DFT results

HSE06 run on tetragonal WMg3N4 (#139) finished: total magnetic moment per atom = 0.0 μB/atom
r2SCAN+rVV10 run on trigonal Li2SiTeO6 (#163) finished: E_f = -2.1 eV atom⁻¹
PBE run on rhombohedral AuPO3 (#155) finished: volume per atom = 34 Å3/atom
r2SCAN with spin-orbit coupling run on orthorhombic PbBrF (lead fluorobromide) (#62) finished: VBM spin splitting (r2SCAN) = 0.000 meV, Rashba parameter at the VBM (r2SCAN) = 0.00 eV Å, r2SCAN spin splitting at the conduction band minimum = 0.000 meV, αR (CBM, r2SCAN) = 0.00 eV Å, r2SCAN VBM valley splitting = 0.000 meV
PBE run on ZrNi5 (P6/mmm) finished: density ρ = 8.27 g cm⁻³, energy above the lowest-energy combination of other phases = 32 meV atom⁻¹, cohesive energy Ec = 5.30 eV atom⁻¹, DOS at the Fermi level = 1.08 per eV per atom
r2SCAN run on triclinic Y4B3C4 (#2), spin-paired calculation finished: density ρ = 4.74 g cm⁻³, cohesive energy Ec = 6.56 eV atom⁻¹, DOS at the Fermi level = 0.17 per eV per atom
r2SCAN run on tetragonal VH2 (vanadium dihydride) (#139) finished: volume per atom = 7 Å3/atom; vs experimental value: VH2 (Fm-3m): volume 6.49 Å³/atom (diffraction)
r2SCAN+rVV10 run on triclinic CrHg3O6 (#2), spin-paired calculation finished: bulk elastic modulus = 54 GPa
r2SCAN+rVV10 run on orthorhombic PbTl2O2 (#33) finished: E_f = -0.9 eV atom⁻¹
r2SCAN+rVV10 run on monoclinic ScPbCsO4 (#11) finished: total magnetic moment per atom = 0.0 μB/atom
HSE06 run on Lu2Hf4O11 (Cm) finished: volume per atom = 12 Å3/atom
r2SCAN run on orthorhombic KAlH4 (potassium alanate) (#62) finished: computed bandgap energy = 5.5 eV
r2SCAN+U run on tetragonal GaFeO2F2 (#109) finished: volume per atom = 11 Å3/atom
HSE06 run on Li2S (P63mc) finished: computed direct band gap = 4.82 eV, density ρ = 1.69 g cm⁻³, energy above the lowest-energy combination of other phases = 94 meV atom⁻¹; vs experimental value: Li2S (Fm-3m): density 1.66 g/cm³ (given as specific gravity)
r2SCAN run on rhombohedral AlIr3Tm2 (#166) (remark: 4f levels left out) finished: computed bandgap energy = 0.0 eV
r2SCAN run on orthorhombic HfEu2O5 (#44) finished: highest magnetic moment on any atom = 5.95 Bohr magnetons, magnetic polarization J = 1.23 T, energy advantage of parallel spin alignment over the best alternative arrangement = 1 meV per magnetic atom